Computed values

## Ba5IrO8 (P-1)
DFT-r2SCAN results
magnetization M: 0.0 μB/atom

## lead tetraborate (Pmn2₁)
DFT-r2SCAN results
cell volume per atom: 9 A^3/atom
experimental value: volume = 8.58 Å³/atom (293 K, diffraction)

## PrPtGa₂(0 1 0) (Cmcm)
DFT-r2SCAN results
workfunction: 2.8 eV

## BaFeSi3O9 (Cc)
r²SCAN+U results
site magnetic moment (max.): 3.45 μB
spontaneous magnetization: 0.25 T
energy by which FM order is favored over the best competing order: 1.1 meV per magnetic atom

## InSb₃O₆(PO₄)₂ (P1)
DD-RSH-CAM with spin-orbit coupling results
calculated bandgap energy: 4.5 eV

## Ir9Zn5GaSi3 (P3m1)
DFT-r2SCAN results
heat of formation: -0.5 eV/atom

## half-Heusler MnNiSb
DFT-r2SCAN results
cell volume per atom: 17 A^3/atom
experimental value: volume = 17.29 Å³/atom (diffraction)

## Lu₂Sc₄WN₈(1 1 0) (Cm)
DFT-r2SCAN results
surface energy per unit area: 1.2 J/m2

## Th2Tc2FeCoSi4 (Ibam)
DFT-r2SCAN results
magnetization M: 0.0 μB/atom

## PoS2 (P-3m1)
rev-vdW-DF2 results
calculated bandgap energy: 0.5 eV

## K₁₀Cu₉Hf₁₀Se₃₀ (Amm2), spin polarization neglected
r²SCAN+rVV10 results
cell volume per atom: 24 A^3/atom

## Zr₃Pt₂CuIn₂Sb(1 0 1) (I-4m2)
DFT-r2SCAN results
remark: may be polar
surface energy per unit area: 1.8 J/m2

## YAlBr6 (P-1)
DFT-HSE06 results
calculated smallest direct gap: 4.41 eV

## In₁₈WN₂₀ (Pmn2₁)
DFT-r2SCAN results
theoretical density: 6.83 g/cm3
ΔE vs. competing phases: 24 meV/atom
crystal binding energy relative to isolated atoms: 3.87 eV/atom

## 2H-MoSe2 (P63/mmc)
DD-r²SCANH with spin-orbit coupling results
calculated bandgap energy: 1.4 eV
experimental value: band gap = 1.1 eV (indirect)

## PbLaS (P4/nmm)
HSE06 with spin-orbit coupling results
spin–orbit lowering of the HSE06 gap E_g: 0.00 eV